Computed values

crystal & symmetry & case & theory & remark & result & experiment \\
\hline
cubic TiFe$_{3}$C & Pm-3m, No. 221 & neutral point defect Ti$_{\mathrm{Fe}}$, 35-atom cell & HSE12s & - & density of states within about 0.4 eV of the Fermi level 0.060 states/eV per atom & - \\
tetragonal Pt$_{2}$Ni$_{3}$Al$_{5}$ (110) surface & P4/mmm, No. 123 & 6.3 Å film & r2SCAN & - & work function 4.85 eV & - \\
monoclinic Cu$_{2}$HfSSe$_{2}$ & C2/m, No. 12 & - & HSE06 & - & shortest distance between two atoms 2.363 Å & - \\
Nb$_{2}$CuC MAX phase (11-20) surface & - & 7.8 Å film & HSE06 & - & calculated band gap 0.00 eV & - \\
monoclinic NbMoS$_{2}$Se$_{2}$ & C2/m, No. 12 & ultrathin sheet, 2 layers & r2SCAN+D3(BJ) & - & density of states within about 0.2 eV of the Fermi level 0.482 states/eV per atom & - \\
cubic manganese gallate & Fd-3m, No. 227 & - & BEEF-vdW & not the ground state & net moment 0.71 μB/atom & - \\
triclinic Hf$_{5}$S$_{4}$Se$_{6}$ & P-1, No. 2 & - & PBE0 & - & calculated widest gap near the Fermi level 1.998 eV; calculated gap between filled and empty levels 1.998 eV & HfS0.8Se1.2 (alloy, CdI2-type layered hexagonal, P-3m1): band gap = 1.54 eV (300 K, optical absorption) \\
tetragonal K$_{2}$MgGeSe$_{4}$ & I-42m, No. 121 & - & PBEsol & doubtful & hole mass (harmonic mean over directions) 0.803 m_e & - \\
orthorhombic W$_{2}$Ru$_{2}$CuNi$_{3}$ & Fmmm, No. 69 & - & PBEsol & - & longitudinal speed of sound in a polycrystal 5.711 km/s; transverse speed of sound in a polycrystal 2.959 km/s; elastic Debye temperature 424.6 K & - \\
monoclinic LaCo & P2$_{1}$/m, No. 11 & - & vdW-DF-C09 & - & volume 20.9 Å³/atom & - \\
orthorhombic BeCd$_{4}$Te$_{5}$ (100) surface & Imm2, No. 44 & 8.9 Å film & PBEsol & - & calculated smallest direct gap 1.650 eV & - \\
trigonal ZnHfN$_{2}$ (11-20) surface & P3m1, No. 156 & 9.7 Å film & HSE06 & - & electron affinity 1.75 eV & - \\